DFT results

HSE06+D3(BJ) predicts that LaInS3 (Cmc21, #36) has a calculated band gap of 2.65 eV.
When WB2 (P63/mmc) is measured, the band gap is 0 eV (metallic, no gap). DFT-HSE06 gives WB2 (R-3m, #166) a calculated band gap of 0.00 eV.
SCAN gives AlSiSb (P3m1) (+3% biaxial strain in the (11-20) plane) (remark: doubtful: the gap is so narrow that the bands may be crossed or inverted) a calculated band gap of 0.05 eV.
DFT-HSE06 predicts that LiNbO3-type ZnGeO3 (P = 3 GPa) has a calculated band gap of 3.86 eV.
DFT-PBEsol predicts that La2CoCuGe2 (P-6m2, #187) has a calculated band gap of 0.00 eV.
DFT-HSE06 gives ErRu2GaC (Cmcm, #63) a calculated band gap of 0.00 eV.
In experiments on CaMnO3 (Pnma), the optical gap is 1.55 eV (at room temperature, from the onset of optical conductivity). HSE12s predicts that cubic perovskite CaMnO3 (remark: not the ground state) has a calculated band gap of 0.98 eV.
DFT-HSE06 gives WNi8 (I4/mmm) (-2.4% uniaxial strain along [100]) a calculated band gap of 0.00 eV.